Compound	Space group	Case	measured	Functional	Remark	Result
Ge2SbAuTe5	P3m1	(11-20) surface, 4.3 Å film	-	DFT (PBE)	-	surface energy per unit area 0.09 J m-2
α-Bi$_2$Se$_3$	-	2D form, thickness of 2 layers	-	PBE+D3	-	ionisation energy 5.58 eV
Hg$_3$Sb$_2$S$_2$Cl$_8$	#12	-	-	SevenNet-l3i5+D3(BJ) (machine-learned potential)	-	incompressibility 26 GPa
O3-NaCoO$_2$(11$\bar{2}$0) surface	-	thickness t = 7.2 Å	-	r²SCAN+rVV10	-	surface energy per unit area 2.30 J m-2
LiNi$_2$Sn(110) surface	#225	thickness t = 10.6 Å	-	DFT-LDA	doubtful: it includes the strain energy of another functional's geometry	surface energy per unit area 1.28 J m-2
HfZrSiO$_6$	#1	-	-	WC	-	electron effective mass m* 0.63 m0
Hf$_3$S$_5$Se	#156	-	-	r²SCAN+D3(BJ)	-	a-axis length 3.640 Å; lattice constant c 17.77 Å
Zr$_3$CN$_2$(10$\bar{1}$0) surface	#164	thickness t = 5.6 Å	-	DFT (PBEsol)	-	surface energy per unit area 2.97 J m-2
AlTaO4	Pbcn	(010) surface, 5.6 Å film	-	r2SCAN meta-GGA	-	ionisation energy 7.84 eV
SnSi7C8	P3m1	In substituting for Si (site 5 of 7), 14.3% In	-	r2SCAN meta-GGA	doubtful: the cells may be in different spin or electronic states, so their differences needn't come from the stated change	calculated widest band gap in the vicinity of the Fermi level 0.306 eV
MnO	-	(110) film, about 9 Å thick, with Cd for the outermost Mn	-	DFT (PBEsol)	-	average DOS within approximately ±0.2 eV of the Fermi level 0.559 states/eV per atom; electron spin polarization in an energy window around E$_F$ 69.30 %; maximum site-projected spin moment 3.929 μ_B
Pb$_4$SnTe$_5$(11$\bar{2}$0) surface	#166	thickness t = 9.1 Å	-	optB88-vdW	-	electron affinity χ 3.95 eV
Ta2NbWO8	Pmmm	-	-	r2SCAN meta-GGA	-	formation energy per atom -2.60 eV per atom
rhombohedral CdTiO$_3$(10$\bar{1}$1) surface	-	thickness t = 17.3 Å	-	revPBE	-	ionisation energy 5.75 eV
SnBiSbTe$_4$	#160	2D form, layer count 1	-	r2SCAN meta-GGA	doubtful: it includes the strain energy of another functional's geometry	formation energy per atom -0.21 eV per atom
In$_2$Ga$_2$AlP$_5$	#44	-	-	DFT-LDA	-	reciprocal of the direction-averaged inverse hole effective mass 0.199 m0
In$_4$GaAs$_5$(11$\bar{2}$0) surface	#160	thickness t = 8.5 Å	-	SevenNet-l3i5 (machine-learned potential)	-	surface energy per unit area 0.41 J m-2
MoVS$_4$	#51	2D form, layer count 1	-	PBE+D3(BJ)	-	cleavage energy E$_{cl}$ 0.58 J m-2
SiGe	#6	neutral silicon on the germanium site (site 1 of 4), Ge-rich environment, 32 atoms per supercell	-	MACE-MPA-0 (machine-learned potential)	-	defect formation energy -0.06 eV
GaP	-	thin (110)-oriented layer, thickness of about 10 Å, with substitution of the outermost P by As	-	PBE0@PBE	-	electron affinity χ 3.70 eV
CsCl-type ScRu(110) surface	-	thickness t = 13.6 Å	-	DFT (PBE)	-	surface energy per unit area 1.82 J m-2
ilmenite CoTiO$_3$	-	-	ordered moment = 3.08 μB (ilmenite, for Co, 1.5 K, neutron powder diffraction)	DFT-LDA	-	average DOS within approximately ±0.4 eV of the Fermi level 0.560 states/eV per atom; electron spin polarization in an energy window around E$_F$ -95.29 %; maximum site-projected spin moment 2.493 μ_B
HfTi3O8	I-42m	-	-	PET-OMat-S+D3(BJ) (machine-learned potential)	doubtful: the cell and its end members may not have kept one structure	energy relative to the composition-weighted average of HfO$_2$ and TiO$_2$ in their P42/nmc forms -7.181 meV per atom
hexagonal CsMgCl$_3$	-	neutral cesium interstitial, pure-element reservoirs, 30-atom supercell	-	DFT-LDA	doubtful: it includes the strain energy of another functional's geometry	defect formation energy 1.07 eV